{"formula": "zinc-blende InAs", "sg": "F-43m", "case": "-0.75% uniaxial strain along [111]", "xc": "PBE", "unit-cell edge length a [Å]": 6.181, "volumetric mass density [g/cc]": 5.338, "nearest-neighbor distance averaged over all atoms [Å]": 2.671, "shortest As–neighbor distance in the first coordination shell [Å]": 2.671, "longest As–neighbour distance in the first coordination sphere [Å]": 2.678, "average Poisson strain [%]": 0.181, "observed": "unstrained InAs (F-43m): density = 5.68 g/cm³ (300 K); unstrained InAs (cubic, F-43m): a = 6.058 Å"}
{"formula": "In5AlN3As3", "sg": "Cm, no. 8", "case": "+1.5% uniaxial strain parallel to [010]", "xc": "SevenNet-0 (machine-learned potential)", "E_strained − E_unstrained [meV per atom]": 0.640, "uniaxial stress σ (positive in tension) [GPa]": 0.659}
{"formula": "L12 Fe3Ga", "case": "-0.8% uniaxial strain parallel to [001]", "xc": "LDA", "atomic volume [Å^3/atom]": 11, "observed": "unstrained Fe3Ga (Pm-3m): volume = 12.45 Å³/atom (diffraction)"}
{"formula": "CdMnTe2", "sg": "Cm, no. 8", "case": "shear strain of +0.75% between the [100] and [010] directions", "xc": "HSEsol", "maximum site-projected spin moment [μ_B]": 4.422}
{"formula": "wurtzite GaAs", "sg": "P63mc", "xc": "r2SCAN", "CBM effective mass [m_e]": 0.05, "observed": "GaAs (cubic, F-43m): electron mass = 0.067 m_e (300 K)"}
{"formula": "ordered Sn0.25Ge0.5625Si0.1875", "sg": "Cm, no. 8", "case": "(100) in-plane biaxial strain of -3%, no out-of-plane cell relaxation", "xc": "PBE", "E_strained − E_unstrained [meV per atom]": 22.36, "half-trace of the in-plane stress tensor (compression negative) [GPa]": -4.845}
{"formula": "tin antimonide (SnSb)", "sg": "P6/mmm, no. 191", "xc": "r2SCAN", "atomic volume [Å^3/atom]": 28, "observed": "SnSb (Fm-3m): volume = 28.79 Å³/atom (diffraction)"}
{"formula": "tellurium (Te)", "sg": "P3_121, no. 152", "case": "under 4 GPa", "xc": "PET-OMAD-S (machine-learned potential)", "remark": "doubtful", "ΔH relative to Pm-3m [meV per atom]": -1.69}
{"formula": "NbTi3C4", "sg": "R-3m", "case": "+2% biaxial strain in the (0001) plane", "xc": "LDA", "relative change in the (0001) interplanar spacing [%]": -1.235}
{"formula": "Sc2ZnSiO6", "sg": "P2_1/c, no. 14", "xc": "HSEsol", "calculated band-gap energy [eV]": 6.2}
{"formula": "Ba3HfSn2S9", "sg": "Cmmm, no. 65", "xc": "PET-OMat-S (machine-learned potential)", "atomic volume [Å^3/atom]": 26}
{"formula": "ordered GaSe0.25S0.75", "sg": "P3m1, no. 156", "case": "+1% equibiaxial strain in (0001)", "xc": "HSE06@PBE", "calculated direct band gap [eV]": 1.978}
{"formula": "Ta2W3CN4", "sg": "P-6m2, no. 187", "xc": "PBE", "density of states N(E) averaged over approximately E_F ± 0.2 eV [states/eV per atom]": 0.398}
{"formula": "MoReTe4", "sg": "P-3m1", "xc": "rev-vdW-DF2", "volumetric mass density [g/cc]": 8.603, "nearest-neighbor distance averaged over all atoms [Å]": 2.718, "unit-cell edge length a [Å]": 3.586, "lattice parameter c [Å]": 27.47, "average distance from the Te site to its 3 nearest neighbors [Å]": 2.719}
{"formula": "Co2N3", "sg": "P-3m1, no. 164", "xc": "PBE", "density of states N(E) averaged over approximately E_F ± 0.2 eV [states/eV per atom]": 0.824, "spin polarisation of the electronic states near the Fermi level [%]": 22.74, "maximum site-projected spin moment [μ_B]": 0.355}
{"formula": "MnPtPdNi", "sg": "Pmmm, no. 47", "xc": "PBEsol", "longest Pd–neighbour distance in the first coordination sphere [Å]": 2.689}